Simulation summary

We ran DFT (PBEsol) on orthorhombic tridymite (SiO₂) in C222₁ (+1.5% strain applied along the [010] axis) and found that its lattice constant a is 5.008 Å, its lattice constant b is 9.003 Å, its lattice constant c is 8.287 Å, its density is 2.136 g/cm³, its mean distance to the nearest neighbour is 1.615 Å and its shortest distance from Si to its first shell of neighbours is 1.610 Å. When SiO2 (C2221) is measured, a = 5.034, b = 8.755, c = 8.212 Å (diffraction, on the paper's own axes). When unstrained SiO2 (α-tridymite, C2221) is measured, the density is 2.26 g/cm³. We ran DFT (PBE) on rhombohedral CrPdO₂ in R-3m (remark: not the ground state) and found that its lattice constant a is 2.973 Å, its lattice constant c is 18.12 Å, its density is 6.839 g/cm³, its mean distance to the nearest neighbour is 1.994 Å, its shortest distance from Cr to its first shell of neighbours is 1.983 Å and its longest distance from Cr to its first shell of neighbours is 1.983 Å. Experiment gives it a = 2.923, c = 18.093 Å (delafossite, 300 K, hexagonal setting, synchrotron X-ray powder diffraction). When monoclinic In₄AuAg₃N₄I₄ in C2 is calculated with DFT (PBE), the lattice constant a is 7.774 Å, the lattice constant b is 12.99 Å, the lattice constant c is 7.967 Å, the density is 6.370 g/cm³, the mean distance to the nearest neighbour is 2.334 Å and the β of the conventional cell is 90.20 °. We ran DFT (PBE) on Ho5Mn3Ga2 in I213 and found that its lattice constant a is 9.600 Å. When trigonal Ti₂SSe₂Te in P3m1 ((0001) biaxial strain, ε = -1.5%) is calculated with rev-vdW-DF2, the lattice constant a is 3.430 Å, the lattice constant c is 13.04 Å, the density is 5.166 g/cm³, the mean distance to the nearest neighbour is 2.551 Å, the shortest distance from Te to its first shell of neighbours is 2.813 Å and the longest distance from Te to its first shell of neighbours is 2.813 Å. We ran DFT (PBEsol) on NaCl-type VO and found that its lattice constant a is 4.131 Å, its density is 6.308 g/cm³ and its mean distance to the nearest neighbour is 2.065 Å. Experimentally, VO (Fm-3m) has a = 4.062 Å (cubic) and a density of 5.76 g/cm³ (288 to 298 K). When anti-Ruddlesden-Popper Ba4Sb2O in I4/mmm (+3% uniaxial strain along [110]) is calculated with r2SCAN meta-GGA, the lattice constant a is 5.338 Å, the lattice constant c is 18.22 Å, the density is 5.179 g/cm³, the mean distance to the nearest neighbour is 3.032 Å, the shortest distance from O to its first shell of neighbours is 2.669 Å and the longest distance from O to its first shell of neighbours is 2.669 Å. When unstrained Ba4Sb2O (I4/mmm) is measured, a = 5.116, c = 17.946 Å (diffraction). When orthorhombic ordered Hf₀.₅Ti₀.₅B in Pmn2₁ is calculated with DFT (PBEsol), the lattice constant a is 3.123 Å, the lattice constant b is 6.268 Å, the lattice constant c is 4.730 Å, the density is 8.896 g/cm³ and the mean distance to the nearest neighbour is 2.121 Å. We ran DFT (PBE) on SnSiO4 in Cc and found that its lattice constant a is 9.594 Å, its lattice constant b is 5.218 Å, its lattice constant c is 9.415 Å, its density is 3.244 g/cm³, its mean distance to the nearest neighbour is 1.685 Å and its β of the conventional cell is 113.7 °. When monoclinic Zn₆S₂Se₃Te in Cm is calculated with DFT (PBEsol), the lattice constant a is 13.16 Å, the lattice constant b is 3.978 Å, the lattice constant c is 11.20 Å, the density is 5.132 g/cm³, the mean distance to the nearest neighbour is 2.388 Å and the β of the conventional cell is 115.1 °. We ran DFT (PBE) on orthorhombic GeTiO₃ in Amm2 (under an applied pressure of 4 GPa) and found that its lattice constant a is 3.768 Å, its lattice constant b is 5.521 Å, its lattice constant c is 5.813 Å, its density is 4.628 g/cm³, its mean distance to the nearest neighbour is 1.863 Å and its shortest distance from Ge to its first shell of neighbours is 1.937 Å. We ran PBE+U on monoclinic TiFe₂Mn₃O₈ in C2/m and found that its lattice constant a is 19.83 Å, its lattice constant b is 6.183 Å, its lattice constant c is 5.401 Å and its β of the conventional cell is 99.70 °.